According to r²SCAN, YLuAl2O6 (P-3m1) (biaxially strained by +2% in the (10-10) plane) has an effective mass of electrons of 0.39 m0. At the SevenNet-0+D3(BJ) (machine-learned potential) level, a two-dimensional structure of ZrS2 (biaxial in-plane strain ε = +1%) shows a softest optical mode frequency at q = 0 (negative if unstable) of 161.1 1/cm. At the GGA-PBE level, Cs2PtCl6 (Fm-3m) (ε_[001] = -0.75%, uniaxial) (remark: without LO-TO splitting) shows a highest-frequency Γ mode without LO–TO splitting of 317 1/cm. Experimentally, unstrained Cs2PtCl6 (Fm-3m) has a highest zone-centre phonon of 335 cm⁻¹ (powder, Raman). At the GGA-PBE level, Ge5Si3 (P3m1) (+3.6% uniaxial strain along [1-100]) (remark: without LO-TO splitting) shows a highest-frequency Γ mode without LO–TO splitting of 447 1/cm. According to DFT-LDA, Sc2InAlO6 (R3) (-1% biaxial strain in the (0001) plane) has an effective mass of electrons of 0.53 m0. At the rev-vdW-DF2 level, ordered SnS0.5Se0.5 (Amm2) (biaxially strained by -1% in the (001) plane) shows a strain energy Es of 2.152 meV/atom and an average in-plane stress (tensile positive) of -1.315 GPa. At the r²SCAN level, In2GaP2Bi (P3m1) (-1.5% biaxial strain in the (0001) plane) shows a unit cell dimension a of 4.211 Å, a c of 10.56 Å, a ρ_calc of 5.841 g/cm^3, an average nearest-neighbor distance of 2.510 Å, a min. In–1NN distance of 2.565 Å and a distance from indium to the furthest atom in its first coordination sphere of 2.904 Å. At the GGA-PBE level, BeY3PS4 (P-43m) (lattice parameters set to BeSc3PS4 values) shows an average nearest-neighbor distance of 2.278 Å and an average of the 6 shortest interatomic distances from the Y site of 2.687 Å. According to PW91, alpha-quartz SiO2 (P3121) (-2.4% biaxial strain in the (0001) plane) has a strain energy Es of 3.366 meV/atom and an average in-plane stress (tensile positive) of -2.017 GPa. According to GGA-PBEsol, alpha-B (R-3m) (+3% uniaxial strain along [1-100], other dimensions held) has an average nearest-neighbor distance of 1.728 Å, a min. B–1NN distance of 1.673 Å and a distance from boron to the furthest atom in its first coordination sphere of 2.071 Å. According to GGA-PBE, ordered In0.5Al0.5Sb (P-4m2) (ε_[100] = +1%, uniaxial) has a calculated min. direct gap of 0.277 eV. At the MACE-MPA-0 (machine-learned potential) level, MoPt5 (Cm) ((001) biaxial strain, ε∥ = +3%, ε⊥ = 0) shows a strain energy Es of 36.34 meV/atom and an average in-plane stress (tensile positive) of 11.24 GPa. At the rev-vdW-DF2 level, ordered Zr0.5Ti0.5Si (Pmc21) (remark: doubtful: it includes the strain energy of another functional's geometry) shows a formation enthalpy of -0.82 eV per atom. According to GW (G0W0@PBEsol), Tl3AsS3 (R3m) (at 0.5 GPa) has a calculated bandgap energy of 1.16 eV. At the GGA-PBEsol level, a sheet of Mo2S3Se (+2% biaxial strain in its plane) (remark: doubtful) shows an ionization energy of 5.92 eV. At the GGA-PBEsol level, HfTiO4 (C2/m) (+1.2% biaxial strain in the (001) plane) shows a unit cell dimension a of 10.88 Å, a unit-cell edge length b of 3.924 Å, a c of 7.695 Å, a ρ_calc of 6.326 g/cm^3, an average nearest-neighbor distance of 1.964 Å and a min. Hf–1NN distance of 2.029 Å. Measurements on unstrained HfTiO4 (Pbcn) find a density of 7.21 g/cm³.